{"compound": "Bi1 Ce1 Pd1", "space_group": "P6_3/mmc", "system": "fixed CePdSb cell", "method": "HSE", "magnetic moment [μ_B/atom]": 0.34}
{"compound": "Pt2 Se4 Te2 Ti1", "space_group": "P-3m1", "method": "LDA", "magnetic moment [μ_B/atom]": 0.00}
{"compound": "Se3 Te1 V1 W1", "space_group": "P3m1", "system": "fixed NbWSe3Te cell", "method": "HSE06+D3(BJ)", "magnetic moment [μ_B/atom]": 0.17}
{"compound": "Al1 Fe3 V2", "space_group": "P4/mmm", "method": "r²SCAN", "magnetic moment [μ_B/atom]": 0.17}
{"compound": "oxygen", "space_group": "P4_2/mnm", "method": "r²SCAN", "magnetic moment [μ_B/atom]": 1.00}
{"compound": "cuprous chromite", "space_group": "Cmcm", "method": "vdW-DF-cx+U", "magnetic moment [μ_B/atom]": 0.00}
{"compound": "theta-manganese mononitride", "space_group": "I4/mmm", "system": "biaxially strained by +1.6% in the (001) plane", "method": "optPBE-vdW", "magnetic moment [μ_B/atom]": 0.00}
{"compound": "Fe2 Nb1 Zr1", "space_group": "P4/mmm", "method": "LDA", "remark": "doubtful", "magnetic moment [μ_B/atom]": 0.26}
{"compound": "In2 Mn1", "space_group": "P4/mmm", "method": "HSE03", "magnetic moment [μ_B/atom]": 1.30}
{"compound": "FeSnF6", "space_group": "R-3", "method": "r2SCAN+SOC", "magnetic moment [μ_B/atom]": 0.50}
{"compound": "Co5 Cr1", "space_group": "P4/mmm", "method": "r²SCAN", "magnetic moment [μ_B/atom]": 1.43}
{"compound": "Cl6 Rb1 Re1", "space_group": "R-3", "system": "fixed CsReCl6 cell", "method": "r²SCAN", "magnetic moment [μ_B/atom]": 0.25}
{"compound": "EuMn2P2", "space_group": "P-3m1", "method": "GGA-PBEsol", "magnetic moment [μ_B/atom]": 2.07}
{"compound": "Ga1 Gd3 O1", "space_group": "P-4m2", "system": "fixed Gd3AlO cell", "method": "HSE", "magnetic moment [μ_B/atom]": 0.00}
{"compound": "Ge1 Mn1 Na2 S4", "space_group": "I-4", "method": "LDA", "magnetic moment [μ_B/atom]": 0.00}
{"compound": "Ge3 In1 Ni4", "space_group": "Im-3m", "system": "fixed Ni4AlGe3 cell", "method": "r²SCAN", "magnetic moment [μ_B/atom]": 0.00}
{"compound": "diiron silicide", "space_group": "P-3m1", "system": "biaxially strained by +1% in the (0001) plane", "method": "GGA-PBEsol", "magnetic moment [μ_B/atom]": 0.67}
{"compound": "LaRuBiO6", "space_group": "P312", "method": "r²SCAN", "magnetic moment [μ_B/atom]": 0.22}
{"compound": "Ni8AgAu", "space_group": "P2/m", "method": "HSEsol", "remark": "doubtful: the cell isn't fully relaxed", "magnetic moment [μ_B/atom]": 0.69}
{"compound": "Al3 Ga3 Mn4 Ru2", "space_group": "I4/mmm", "method": "r2SCAN+rVV10", "magnetic moment [μ_B/atom]": 1.05}
{"compound": "Cs1 F6 Fe1", "space_group": "R-3m", "method": "HSE", "magnetic moment [μ_B/atom]": 0.38}
{"compound": "Ga2 Ni1 Se4", "space_group": "P-42m", "method": "HSE", "magnetic moment [μ_B/atom]": 0.29}
{"compound": "Al1 Mn1 Pt1 Rh1", "space_group": "F-43m", "system": "fixed MnCoPtAl cell", "method": "HSE", "magnetic moment [μ_B/atom]": 1.25}
{"compound": "B1 Co2 Ga2 La1", "space_group": "P4/mmm", "system": "under +1.12% shear between [100] and [001]", "method": "HSE", "magnetic moment [μ_B/atom]": 0.35}
{"compound": "K2MnI5Br", "space_group": "I4mm", "system": "on the lattice of Rb2MnI5Br", "method": "LDA", "magnetic moment [μ_B/atom]": 0.36}
{"compound": "F6 Ga1 In1 Mn1", "space_group": "P312", "system": "biaxially strained by -1.5% in the (0001) plane", "method": "HSE", "magnetic moment [μ_B/atom]": 0.56}
{"compound": "wolframite-type nickel molybdate", "space_group": "P2/c", "system": "biaxially strained by -1% in the (010) plane", "method": "GGA-PBEsol", "remark": "not the ground state", "magnetic moment [μ_B/atom]": 0.33}
{"compound": "B2 CoFe", "space_group": "Pm-3m", "system": "biaxially strained by +2.4% in the (110) plane", "method": "GGA-PBEsol", "magnetic moment [μ_B/atom]": 2.26, "measured": "unstrained CoFe (Pm-3m): saturation moment per atom = 2.5 μB (0 K)"}
{"compound": "hexagonal gadolinium oxide", "space_group": "P-3m1", "system": "biaxially strained by -1.2% in the (10-10) plane", "method": "GGA-PBEsol", "magnetic moment [μ_B/atom]": 2.80}
{"compound": "F6 Ga2 Mo1 Na1", "space_group": "Fm-3m", "method": "optB86b-vdW", "magnetic moment [μ_B/atom]": 0.30}
{"compound": "MnGe", "space_group": "P213", "system": "at 15 GPa", "method": "GGA-PBEsol", "magnetic moment [μ_B/atom]": 0.49, "measured": "MnGe (cubic B20 (FeSi type), P213) at ambient pressure: saturation moment per atom = 1 μB (ceramic, high-field magnetisation)"}
{"compound": "Cd2 Co4 In1 Mn1", "space_group": "Pmmm", "system": "fixed MnCo4Al2In cell", "method": "r²SCAN", "magnetic moment [μ_B/atom]": 1.05}